Computed values

[r2SCAN] perovskite YVO₃ (001) surface in Pnma: γ_surf = 1.64 J/m2
[HSE06] Ba3P14 in P21/c: calculated minimum direct band gap = 2.47 eV
[HSE06] wolframite-type ScNbO4 in P2/c: calculated band gap = 5.13 eV; vs experiment: band gap 4.8 eV (monoclinic wolframite-type, powder, UV-vis diffuse reflectance)
[r2SCAN] hexagonal Pt3 Tb1 Zn2 (101̄2) surface in P6₃/mmc: E_vac − EF = 3.65 eV
[the RPA on the volume (on r2SCAN's orbitals)] BaInAlTe4 in I222: volume in the random-phase approximation = 36.09 Å^3/atom
[r2SCAN] Mn5Co3 in P4/mmm, (104) surface: E_vac − EF = 4.35 eV
[LDA] chalcopyrite MgGeP₂, type: NaFeO2: E_rel (α-NaFeO₂ type) = 160 meV atom⁻¹
[r2SCAN] Heusler Cu₂TiIn: calculated band gap = 0.00 eV
[G0W0 from r2SCAN (with r2SCAN's spin-orbit coupling added)] AuSeO3 in P-1: calculated direct bandgap Eg,dir (G0W0 with SOC) = 2.75 eV, calculated offset of the smallest direct gap above the band gap in G0W0 with SOC = 0.09 eV
[PBEsol] tetragonal Nb1 Si1 Ti2 (150) surface in P4₂/n: E_vac − EF = 3.96 eV
[r2SCAN] hexagonal Te4 Ti3 (101̄1) surface in P6₃/m: E_vac − EF = 4.52 eV
[r2SCAN] hexagonal Cu3 Si1 (0001) surface in P6₃/mmc: γ_surf = 1.20 J/m2
[r2SCAN] rutile-type IrO₂ (101) surface: E_vac − EF = 5.33 eV
[r2SCAN] orthorhombic Co1 Nb1 Si1 in Pnma: calculated band gap = 0.00 eV
[r2SCAN] α-quartz SiO₂ in P3₂21: modulus of elasticity in shear = 44 GPa, E-modulus = 96 GPa; vs experiment: shear modulus 45 GPa (quartz, isotropic polycrystalline average), Young's modulus 76 GPa (quartz, single crystal, whisker, along whisker axis)
[r2SCAN+rVV10] cubic In4 P1 Sb3 in P4̄3m: modulus of elasticity in shear = 24 GPa, E-modulus = 62 GPa